Computed values

With GW (G0W0@r2SCAN), we obtain for monoclinic ordered Mg₀.₇₅Zn₀.₂₅O (space group Cm) a calculated band gap of 5.4 eV.
Calculations on Tl2SrO4 (space group Pnma) with r²SCAN yield a calculated band gap of 0.5 eV.
Calculations on monoclinic Cs₂KC₂O₆ (space group C2/m) with HSE06 yield a calculated band gap of 0.1 eV.
Calculations on Ca2Ir2Cu (space group Immm) with r²SCAN yield a calculated band gap of 0.0 eV.
With r²SCAN, we obtain for monoclinic NpNaP₂O₇ (space group C2) a calculated band gap of 1.8 eV.
Calculations on tetragonal Au₅Ag₄Cu (space group P4/mmm) with HSE06 yield a calculated band gap of 0.0 eV.
In experiments on MgBaF4 (Cmc21), the optical gap is 9.5 eV (absorption onset from transmission and excitation spectra). With HSE06, we obtain for orthorhombic MgBaF₄ (space group Cmc2₁) a calculated band gap of 9.3 eV.
With HSE06, we obtain for tetragonal Rb₂PoBr₆ (space group I4/m) a calculated band gap of 3.3 eV.
With r²SCAN, we obtain for rhombohedral Zn₉Hf₂La (space group R-3m) a calculated band gap of 0.0 eV.
With HSE06, we obtain for ScPd6Sb (space group P4/mmm) a calculated band gap of 0.0 eV.
With r²SCAN, we obtain for orthorhombic Al₂Mg₅Sr (space group Immm) a calculated band gap of 0.0 eV.
Calculations on tetragonal InNaGeTe₄ (space group I-4) with HSE06 yield a calculated band gap of 1.6 eV.
With HSE06, we obtain for rhombohedral AuOCl (space group R-3) a calculated band gap of 2.4 eV.
With HSE06, we obtain for monoclinic RuSiON₅H₁₂F₇ (space group Pc) a calculated band gap of 4.7 eV.
With r2SCAN+rVV10, we obtain for triclinic C₁₄H₁₁N₅ (space group P-1) a calculated band gap of 3.0 eV.
With HSE06, we obtain for rhombohedral NpU₃Tl₃S₈ (space group R-3m) a calculated band gap of 0.0 eV.
With HSE06, we obtain for tetragonal ordered LaSb₀.₅P₀.₅ (space group P4/mmm) a calculated band gap of 0.0 eV.
With HSE06, we obtain for orthorhombic InSiAs (space group Imm2) a calculated band gap of 1.2 eV.
Calculations on orthorhombic Pr(HPO₃)(H₂PO₂)·2H₂O (space group P2₁2₁2₁) with HSE06 (remark: 4f levels left out) yield a calculated band gap of 7.2 eV.
Calculations on orthorhombic PdNi₂ (space group Pnma) with HSE06 yield a calculated band gap of 0.0 eV.
Calculations on monoclinic C₈H₁₇B₁₀NO (space group P2₁) with HSE06 yield a calculated band gap of 5.4 eV.
Calculations on YRhSn (space group P-62m) with r²SCAN yield a calculated band gap of 0.0 eV.
Calculations on Cu2Cr3HfS8 (space group Pmna) with HSE06 yield a calculated band gap of 0.0 eV.
Calculations on triclinic C₁₈H₂₀CuN₂O₁₀S₂ (space group P-1) with HSE06 yield a calculated band gap of 3.6 eV.
Calculations on Bi4GeTe6S (space group P-3m1) with HSE06 yield a calculated band gap of 0.8 eV.
Calculations on rhombohedral Pu₃BiRb₃S₈ (space group R-3m) with HSE06 yield a calculated band gap of 0.0 eV.
With r2SCAN+rVV10, we obtain for tetragonal BeFr₃Cl₅ (space group I4/mcm) a calculated band gap of 5.4 eV.
Calculations on triclinic Fe₂P₂O₇ (space group P-1) with HSE06 yield a calculated band gap of 4.2 eV.
With HSE06, we obtain for trigonal Zn₂NaRbP₂ (space group P-3m1) a calculated band gap of 1.6 eV.
Calculations on CoPa6Cl15 (space group Im-3m) with r2SCAN+U+rVV10 yield a calculated band gap of 0.6 eV.
Calculations on hexagonal ScBa₃Te₅ (space group P6₃/mcm) with HSE06 yield a calculated band gap of 0.0 eV.
Calculations on triclinic C₁₀H₁₂O₄N₂ (space group P-1) with HSE06 yield a calculated band gap of 5.2 eV.